Compound; Space group; Theory; Remark; Computed band gap [eV]; experiment
NbOBr2; C2; hybrid DFT (HSE06); -; 1.73; -
monoclinic PaO(IO4); #4; hybrid DFT (HSE06); -; 4.24; -
orthorhombic NaPH2S4; #43; QSGW; -; 5.23; -
monoclinic CdSb2S3I2; #12; hybrid DFT (HSE06); -; 1.84; -
RbGaH4; F-43m; hybrid DFT (HSE06); -; 5.90; -
triclinic AgHg(CO3)F; #1; DD-r2SCANH with spin-orbit coupling; -; 3.48; -
Bi2S3; P-3m1; hybrid DFT (HSE06); -; 1.39; Bi2S3 (Pnma): band gap 1.3 eV (298 K)
tetragonal ThP2S6; #84; hybrid DFT (HSE06); -; 3.50; -
cotunnite-type barium hydride; -; hybrid DFT (HSE06); -; 3.80; -
orthorhombic Tl2BiBr5; #62; hybrid DFT (HSE06); -; 2.69; -
orthorhombic LaOs2Ge7; #65; DFT (r2SCAN); -; 0.00; -
rhombohedral TlSmO2; #166; DD-RSH-CAM; 4f levels left out; 2.97; -
orthorhombic Li(NH3)I; #36; hybrid DFT (HSE06); -; 5.09; -
orthorhombic cesium molybdate; -; hybrid DFT (HSE06); -; 6.18; -
orthorhombic SrMgH4; #36; hybrid DFT (HSE06); -; 3.71; -
WP; P-6m2; DFT (r2SCAN); -; 0.00; WP (Pnma): band gap 0 eV (a metal, no gap)
tetragonal bismuth oxybromide; #129; HSE06+D3; -; 3.01; band gap 2.75 eV (indirect)
tetragonal RbCaAs; #129; hybrid DFT (HSE06); -; 2.11; -
triclinic K8Cr4UO18(NO3)2; #2; DFT (r2SCAN); -; 2.59; -
rock salt yttrium nitride; #225; DD-r2SCANH with spin-orbit coupling; -; 1.14; band gap 1.5 eV
tetragonal ThC2 (thorium dicarbide); #139; vdW-DF3-opt2; -; 0.00; ThC2 (C2/c): band gap 0 eV (metallic, no gap)
orthorhombic SrCo4Si2P10; #58; hybrid DFT (HSE06); -; 0.13; -
orthorhombic Y2Ga3Ge3; #38; r2SCAN+rVV10; -; 0.00; -
BaAg2GaAs; I4mm; r2SCAN+rVV10; -; 0.00; -